Computed values

crystal  space group  case  expt.  method  result
BeP2  I41/amd  (103) slab  -  r2SCAN+rVV10  γ_surf 1.2 J/m2
MnNi6As  P4/mmm  (100) slab  -  r2SCAN+rVV10  γ_surf 2.1 J/m2
HgMoO4  C2/c  -  -  Meep, on r2SCAN with the gap of HSE06  efficiency η of a metalens zone (λ = 532 nm) 48.5 %
TcIr3Al4  Pmmm  -  -  r2SCAN  ΔH_f -0.9 eV/atom
monoclinic Ba2BiTaO6  -  -  Ba2BiTaO6 (R-3): band gap = 3.2 eV (film, 40 nm, optical absorption)  HSE06  calculated electronic band gap 3.5 eV
HfMn3  P3m1  (01-11) slab  -  r2SCAN  γ_surf 2.1 J/m2
Ni3Cu5  Cmmm  -  -  OFR2  mass density 9.44 g/cc; N(E_F) 0.64 per eV per atom
SrPtIn4  Cmcm  -  -  r2SCAN  net magnetic moment μ 0.0 Bohr magnetons per atom